r²SCAN+rVV10 gives lead sulfide (PbS2) (P-3m1, trigonal) a formation enthalpy of -0.1 eV per atom.
DFT-PBE predicts that CdHo5IO12 (P1, triclinic) has a formation enthalpy of -2.6 eV per atom.
DFT-PBE predicts that AgVO3 (Pbcm) has a formation enthalpy of -1.7 eV per atom.
DFT-PBE gives intermetallic PrZn2 (Fd-3m, cubic) a formation enthalpy of -0.3 eV per atom.
DFT (r2SCAN) gives Cm2Au2In (P4/mbm, tetragonal) a formation enthalpy of -0.8 eV per atom.
DFT (r2SCAN) gives Sr2BC3N3 (R3m, rhombohedral) a formation enthalpy of -0.6 eV per atom.
r²SCAN+rVV10 gives Bi2TlBS5 (P21/m, monoclinic) a formation enthalpy of -0.5 eV per atom.
DFT-PBE gives CuPt-ordered Ga2SbAs a formation enthalpy of -0.2 eV per atom.
DFT (r2SCAN) predicts that intermetallic YZr2Nb2Fe8 (P6/mmm, hexagonal) has a formation enthalpy of 0.0 eV per atom.
r²SCAN+rVV10 gives NaZrSe2 (R-3m) a formation enthalpy of -1.5 eV per atom.
DFT-PBE gives LaIr (Fm-3m) a formation enthalpy of -0.4 eV per atom.
r²SCAN+rVV10 predicts that cesium cobalt chloride (CsCoCl4) (C2/c, monoclinic) has a formation enthalpy of -1.4 eV per atom.
DFT (r2SCAN) predicts that Li3Br2Cl (P-3m1, trigonal) has a formation enthalpy of -1.8 eV per atom.
r²SCAN+rVV10 gives As2Se3 (R-3m, rhombohedral) a formation enthalpy of -0.1 eV per atom. In the lab, As2Se3 (P21/c) shows a formation enthalpy of -85.9 kJ/mol (at 298 K, by fluorine combustion calorimetry).
r²SCAN+U+rVV10 gives tungsten chloride (WCl3) (C2/m, monoclinic) a formation enthalpy of -1.1 eV per atom.
HSEsol predicts that NbCsBr3Cl3 (R3m, rhombohedral) has a formation enthalpy of -1.5 eV per atom.
DFT (r2SCAN) gives BaAg2Pb2 (I4/mmm) a formation enthalpy of -0.3 eV per atom.
optB86b-vdW gives SiBO3Cl (R3, rhombohedral) a formation enthalpy of -2.4 eV per atom.
DFT (r2SCAN) gives rubidium vanadium tungsten bromide (RbVWBr6) (P3m1, trigonal) a formation enthalpy of -1.1 eV per atom.
DFT (r2SCAN) predicts that PbNi3SbS2 (R-3m, rhombohedral) has a formation enthalpy of -0.3 eV per atom.
hybrid DFT (HSE06) gives Al(CO3)(OH) (P21, monoclinic) a formation enthalpy of -1.9 eV per atom.
r²SCAN+U predicts that magnesium nickel rhodium oxide (Mg2NiRhO6) (R3, rhombohedral) has a formation enthalpy of -1.7 eV per atom.
DFT (r2SCAN) predicts that potassium lithium gallium fluoride (K2LiGaF6) (Fm-3m, cubic) has a formation enthalpy of -3.1 eV per atom.
DFT (r2SCAN) gives rubidium lithium sulfide (RbLiS) (P4/nmm, tetragonal) a formation enthalpy of -1.4 eV per atom.
DFT (r2SCAN) gives manganese titanium nitride (Mn5TiN4) (P4/mmm, tetragonal) a formation enthalpy of -0.8 eV per atom.
r²SCAN+rVV10 predicts that Y2ICl2 (C2/m, monoclinic) has a formation enthalpy of -1.9 eV per atom.
DFT (r2SCAN) predicts that uranium rhodium boride (URh3B2) (P6/mmm, hexagonal) has a formation enthalpy of -0.6 eV per atom.
DFT (r2SCAN) gives BeBaSiO4 (P213, cubic) a formation enthalpy of -3.2 eV per atom.
r²SCAN+rVV10 gives In2Po2Te (Cc, monoclinic) a formation enthalpy of -0.3 eV per atom.
DFT (r2SCAN) predicts that zirconium molybdenum gallium carbide (ZrMo2GaC2) (P63/mmc, hexagonal) (no spin) has a formation enthalpy of -0.4 eV per atom.
r²SCAN+rVV10 predicts that vacancy-ordered double perovskite PdK2Cl6 has a formation enthalpy of -1.5 eV per atom. As measured, it has a formation enthalpy of -1187 kJ/mol (single crystal, 298 K).
DFT (r2SCAN) predicts that intermetallic Zr6Fe14Co8Zn (R3m, rhombohedral) has a formation enthalpy of -0.2 eV per atom.